Simulation summary

InSb3Te6, atomically thin sheet by PBEsol (remark: doubtful) => electron affinity (EA) 4.68 eV
CeTe3, sheet, +2% biaxial strain in its plane by LDA => magnetization M 0.16 μB/atom
zinc-blende GaAs (F-43m), +4.5% uniaxial strain along [110] by MACE-MPA-0 (machine-learned potential) => lowest zone-centre optic mode frequency (negative when imaginary) 235.1 cm⁻¹
Bi2AgRbO4 (C2, no. 5), on the lattice of RbKBi2O4 by PBE => mean distance to the closest neighbouring atom 2.267 Å, average distance from the Ag site to its 6 nearest neighbors 2.810 Å
ordered Sn0.125Si0.375Ge0.5 (Pmm2, no. 25), -3% biaxial strain in the (001) plane by PBEsol => atomic volume 22.0 Å³/atom
La2PtSi6 (Amm2), -1.6% biaxial strain in the (001) plane by PBE => electronic DOS in a window of about ±0.2 eV centered on the Fermi energy 0.342 states/eV per atom
Ca2GaTaO6 (I4/m) by HSE06@PBE => calculated band-gap energy 6.19 eV
ordered Sn0.25Si0.75 (Fmm2, no. 42) by PET-MAD-S 1.6 (machine-learned potential) => lowest zone-centre optic mode frequency (negative when imaginary) 111.9 cm⁻¹
Nb2CAs MAX phase, -2.4% biaxial strain in the (0001) plane by r²SCAN+rVV10 => electronic DOS in a window of about ±0.2 eV centered on the Fermi energy 0.367 states/eV per atom
cubic perovskite MnKF3 by PBEsol => calculated band-gap energy 2.27 eV
Ca2TiSnO6 (P4/mmm) by MACE-MPA-0 (machine-learned potential) => polycrystalline shear modulus in the Voigt-Reuss-Hill approximation 92.15 GPa, Young's modulus (Voigt–Reuss–Hill average) 234.0 GPa, C11 291.1 GPa, C12 125.6 GPa, C13 95.55 GPa, C33 306.7 GPa
VNbO4 (I-4m2), spins alternating (101) planes by PBEsol => maximum spin magnetic moment on a single atom 1.524 μB, energy relative to the ferromagnetically initialized configuration 63.98 meV per V atom
monoclinic BiBaO3 (C2/m, no. 12) by r²SCAN => calculated band-gap energy 0.25 eV
GaCoBa2F9 (P21, no. 4) by PBE+U => cell parameter a 5.768 Å, unit cell dimension b 7.544 Å, lattice parameter c 9.065 Å, conventional-cell β 91.60 °
Mo2Zr Laves phase, -0.8% uniaxial strain along [110] by r²SCAN => atomic volume 18.2 Å³/atom; vs observed: unstrained Mo2Zr (Fd-3m): volume 18.15 Å³/atom (diffraction)
ordered Sc0.5In0.5Co3N (P4/mmm, no. 123), -3% biaxial strain in the (001) plane, other dimensions held by PBEsol => electronic DOS in a window of about ±0.2 eV centered on the Fermi energy 0.750 states/eV per atom, spin polarisation in the vicinity of the Fermi level -13.91 %, maximum spin magnetic moment on a single atom 0.774 μB, strain-induced change in total energy 34.60 meV per atom, mean biaxial stress (tension positive) -17.92 GPa
ordered Ca0.5Sr0.5NbO3 (P4/mmm, no. 123) by SevenNet-0 (machine-learned potential) => C44 38.82 GPa, ν (Hill average) 0.344, longitudinal sound velocity vl (polycrystalline) 7.200 km s⁻¹, S-wave velocity of the polycrystalline material 3.515 km s⁻¹, ΘD (elastic) 494.1 K
Cr2LiIO6 (P-31m, no. 162) by r²SCAN => magnetization M 0.00 μB/atom
ordered NiGe0.25Si0.75 (R3, no. 146) by PBE => electronic DOS in a window of about ±0.2 eV centered on the Fermi energy 0.360 states/eV per atom
WMo3SeTe7, sheet, +1.5% biaxial strain in its plane by PBEsol => mean distance to the closest neighbouring atom 2.699 Å, z_max − z_min of the atomic positions 10.55 Å, shortest Mo–neighbor distance in the first coordination shell 2.608 Å, maximum first-shell Mo–neighbour separation r_max 2.958 Å
B2NAs (P3m1, no. 156), on the lattice of B2NP by PBEsol => mean distance to the closest neighbouring atom 1.666 Å, average distance from the As site to its 4 nearest neighbors 1.912 Å
AlTlPAs (Pmm2, no. 25) by LDA => lowest zone-centre optic mode frequency (negative when imaginary) 59.63 cm⁻¹
YTaO4 (P-4m2), at 3 GPa by r²SCAN+SOC => calculated band-gap energy 2.86 eV; vs observed: YTaO4 (phase not stated): optical gap 5.1 eV (undoped, absorption and luminescence spectra)
TaW3 (Pm-3n) by PBE (remark: doubtful) => electronic DOS in a window of about ±0.2 eV centered on the Fermi energy 0.664 states/eV per atom